LDA run on MnP-type palladium monosilicide (Pnma) finished: formation enthalpy = -0.63 eV atom⁻¹; vs measured: formation enthalpy = -57.7 kJ/mol (298 K)
PBEsol run on AlB6N4P3 (Cm) finished: formation enthalpy = -0.52 eV atom⁻¹
r2SCAN run on Ni₂LaGe₂ (I4/mmm) (remark: doubtful: it includes the strain energy of another functional's geometry) finished: formation enthalpy = -0.72 eV atom⁻¹
r2SCAN run on AuLiSb (P4₂22) finished: formation enthalpy = -0.27 eV atom⁻¹
SevenNet-l3i5 (machine-learned potential) run on 4H-zinc(II) sulfide finished: formation enthalpy = -0.81 eV atom⁻¹; vs measured: ZnS (phase not stated): formation enthalpy = -206 kJ/mol, or -1.068 eV/atom (298 K)
PET-OMAD-S (machine-learned potential) run on ordered Ga₀.₂₅Sc₀.₇₅N (C2/m) finished: formation enthalpy = -1.58 eV atom⁻¹
rev-vdW-DF2 run on Mo₃S₄Se₂ (P3m1) finished: formation enthalpy = -0.67 eV atom⁻¹
PBE run on tetragonal Zr₂Cu finished: formation enthalpy = -0.14 eV atom⁻¹; vs measured: formation enthalpy = -32.85 kJ/mol (high-temperature calorimetry)
TPSS run on W₂VSi₆ (C2/m) (remark: doubtful: it includes the strain energy of another functional's geometry) finished: formation enthalpy = -0.45 eV atom⁻¹
SevenNet-l3i5 (machine-learned potential) run on CSi₅ (P3m1) finished: formation enthalpy = 0.22 eV atom⁻¹
revTPSS run on Ru4GeSi3 (R3) (remark: doubtful: it includes the strain energy of another functional's geometry) finished: formation enthalpy = -0.65 eV atom⁻¹
rSCAN run on ordered ScIn₀.₅Ga₀.₅O₃ (P6̄m2) finished: formation enthalpy = -2.85 eV atom⁻¹